We ran DFT (PBEsol) on Sb [P63/mmc] and found that its density is 7.679 g cm⁻³, its mean nearest-neighbour distance is 3.197 Å, its a is 3.505 Å, its c lattice constant is 4.949 Å and its average of the 12 shortest interatomic distances from the Sb site is 3.351 Å. In experiments on it, a = 3.33, c = 5.23 Å (diffraction). In experiments on Sb (α, R-3m), the density is 6684 kg/m³ (293 K).